Calculations on trigonal C6 Si5 Sn1 (P3m1) (under an applied pressure of 1.5 GPa) with GFN1-xTB (tight binding) (remark: without LO-TO splitting) yield a highest-frequency Γ mode without LO–TO splitting of 890 1/cm.
Calculations on rhombohedral Ag1 In1 Li4 Sn2 (R-3m) ([11-20] axis strained uniaxially by +1.5%) with PET-OMat-S (machine-learned potential) yield a strain energy per atom of 0.371 meV per atom and a uniaxial normal stress (compression negative) of 0.478 GPa.
Calculations on AlAs (Pa-3) with PBEsol yield a mean atomic volume of 21 Å^3/atom. When AlAs (F-43m) is measured, the volume is 22.67 Å³/atom (diffraction).
Calculations on a sheet of InS (+3% uniaxial strain along a shortest lattice vector) with PBEsol yield a lowest optical-branch frequency at the BZ center (negative for an imaginary mode) of 42.47 1/cm.
With PBE, we obtain for GeSi2N4 (Pm) (+2% biaxial strain in the (001) plane, other dimensions held) an orientationally averaged effective hole mass (harmonic average) of 1.178 mₑ and a mean in-plane stress σ_∥ (positive = tensile) of 9.365 GPa.
With PBEsol, we obtain for tetragonal C1 N4 Zr5 (I4/m) a N(E) within ~0.2 eV of E_F of 0.293 states/eV per atom.
Calculations on tetragonal BaTiO3 (P4mm) with rev-vdW-DF2 yield a mean atomic volume of 13 Å^3/atom. As measured, it has a volume of 12.86 Å³/atom (diffraction).
With GFN1-xTB (tight binding), we obtain for WMo2ReS8 (Cm) (-1.5% uniaxial strain along [010]) (remark: doubtful: it relaxed to a cell whose proportions differ from the given one's by over 8%) a N(E) within ~0.4 eV of E_F of 0.222 states/eV per atom, a strain energy per atom of 1.472 meV per atom and a uniaxial normal stress (compression negative) of -1.778 GPa.
Calculations on a sheet of HfSn2S5Se (-2.4% biaxial strain in its plane) with PBE0@PBE yield an ionization energy of 6.8 eV.
With PBE, we obtain for Mg4CdS5 (I-4m2) an orientationally averaged effective hole mass (harmonic average) of 0.771 mₑ.
With r2SCAN, we obtain for a 2D sheet of Cr1 Ge1 Te3 (both in-plane lattice constants changed by +2.4%) a computed E_g of 0.8 eV.
With PBEsol, we obtain for tetragonal Mo1 P1 (I4_1md) a θ_D from elastic constants of 553.4 K. As measured, Mo1 P1 (hexagonal WC-type, P-6m2) has a Debye temperature of 573 K (single crystal, calorimetric, specific heat).
Calculations on KSbN2O8 (R-3) (+1.5% biaxial strain in the (0001) plane) with PBE yield a mean atomic volume of 12 Å^3/atom.
Calculations on orthorhombic C1 N1 Ta1 W1 (Pmm2) (+2% (001) biaxial strain, out-of-plane dimension fixed) with PBEsol yield a mean nearest-neighbor separation of 2.231 Å, a shortest Ta–neighbor distance in the first coordination shell of 2.240 Å and a longest Ta–X distance (X = first-shell neighbor) of 2.246 Å.
Calculations on KPbAs (P63/mmc) with MS2 yield a N(E) within ~0.2 eV of E_F of 0.590 states/eV per atom.
With r2SCAN, we obtain for SnBi (I-4m2) a lowest optical-branch frequency at the BZ center (negative for an imaginary mode) of 45.06 1/cm.
Calculations on tetragonal O4 Ta1 Ti1 (P-42_1m) with MACE-MPA-0 (machine-learned potential) yield a lowest optical-branch frequency at the BZ center (negative for an imaginary mode) of 86.33 1/cm.
With PBEsol, we obtain for 15R-SiC a heat of formation of -0.3 eV atom⁻¹. Measurements on SiC (R3m) find a formation enthalpy of -65.6 kJ/mol (15R, 298 K).
Calculations on HfZr3O8 (P1) (+3% uniaxial strain along [001]) with mBJ yield a computed E_g of 4.8 eV.
With LDA, we obtain for monoclinic Fe7 Ni1 (C2/m) (+2% (001) biaxial strain, out-of-plane dimension fixed) a magnetization M of 1.9 μ_B/atom.
Calculations on trigonal S1 Se1 Sn1 (P3m1) with r²SCAN+D3(BJ) yield a computed E_g of 1.0 eV. Experiment gives S1 Se1 Sn1 (alloy, P-3m1) a band gap of 1.59 eV (nanostructure, diffuse reflectance).
Calculations on trigonal ordered HgSe0.5Te0.5 (P3m1) with Stillinger-Weber (force field) yield a bulk modulus of 46 GPa.
Calculations on orthorhombic Ir1 Pd1 Si1 (Amm2) with PET-OMat-S (machine-learned potential) yield a mean atomic volume of 14 Å^3/atom.
Calculations on NbP4 (P4/mmm) with PBE yield a N(E) within ~0.4 eV of E_F of 0.386 states/eV per atom, a maximum zone-centre vibrational frequency of the computational cell of 444.3 1/cm, a Hill shear modulus of 73.52 GPa, a VRH Young's modulus of 183.6 GPa, an isotropic Poisson ratio (VRH) of 0.248 and a longitudinal wave speed c_L in a polycrystal of 7.167 km/s.